DFT results

We ran optB88-vdW on hcp Re (P63/mmc) (at 10 GPa) and found that its volume is 14.6 A^3/atom. Measurements on Re (P63/mmc) at ambient pressure find a volume of 14.71 Å³/atom (diffraction).

When Fe2PtPd (P4/mmm) (FM state) is calculated with PBEsol, the volume is 13.3 A^3/atom.

When PdNi3Ge2Si2 (Pm) (at 2.5 GPa) is calculated with CHGNet 0.3.0 (machine-learned potential), the volume is 13.4 A^3/atom.

When InGa3Te4 (P3m1) is calculated with PBE+D3, the volume is 32.2 A^3/atom.

When Fe2Pt2Co3 (I4/mmm) is calculated with MACE-MPA-0 (machine-learned potential), the volume is 12.8 A^3/atom.

We ran PBEsol on CdZnSiO4 (Imma) and found that its volume is 11.0 A^3/atom.

When Hf2NbTi2C5 (Imm2) is calculated with PET-OMat-S (machine-learned potential), the volume is 11.4 A^3/atom.

When CSi2 (C2/m) is calculated with PET-OMat-S (machine-learned potential), the volume is 13.4 A^3/atom.

We ran GFN1-xTB (tight binding) on GeSi5N8 (Pm) (-1% (001) biaxial strain) and found that its volume is 11.4 A^3/atom.

When BaTi3O6 (R32) is calculated with PBEsol, the volume is 11.7 A^3/atom.

When Sn2SSe (Pmc21) is calculated with rev-vdW-DF2, the volume is 26.0 A^3/atom.

We ran PBEsol on Cu2InGaO4 (P-3m1) (uniaxial [1-100] strain of +2.4%) and found that its volume is 12.4 A^3/atom.

When HfZrV2O8 (C222) is calculated with PBEsol, the volume is 12.3 A^3/atom.

When Zr2TiNiSi4 (Pm) (uniaxial [010] strain of -2%) is calculated with r2SCAN, the volume is 15.3 A^3/atom.

We ran SevenNet-l3i5 (machine-learned potential) on PbSi5Ge6 (P3m1) (uniaxial [0001] strain of +1%) and found that its volume is 23.7 A^3/atom.

We ran vdW-DF2 on InGa3Se3S (P3m1) (uniaxial [1-100] strain of +1.5%) and found that its volume is 29.2 A^3/atom.

When WMoSe4 (P-6m2) is calculated with rev-vdW-DF2, the volume is 20.6 A^3/atom.

When Ag is calculated with GFN1-xTB (tight binding), the volume is 18.9 A^3/atom. In the lab, it shows a volume of 17.05 Å³/atom (293 K, diffraction).

When LuNbC2 (R-3m) is calculated with PBE, the volume is 12.5 A^3/atom.

We ran LDA on wurtzite CdSe (P63mc) and found that its volume is 27.0 A^3/atom. Measurements on it find a volume of 28.05 Å³/atom (diffraction).

We ran PET-OMAD-S (machine-learned potential) on GaAl3 (C2/m) and found that its volume is 16.4 A^3/atom.

We ran rev-vdW-DF2 on PtCuAl (P3m1) (at 9 GPa) and found that its volume is 13.6 A^3/atom.

We ran MACE-MPA-0 (machine-learned potential) on Na3LiZn2S4 (Imm2) (uniaxial [100] strain of +2.4%) and found that its volume is 21.5 A^3/atom.

We ran rigid-ion Morse (force field) on Ba2TiSnO6 (P4/mmm) (uniaxial [001] strain of +3%) and found that its volume is 13.6 A^3/atom.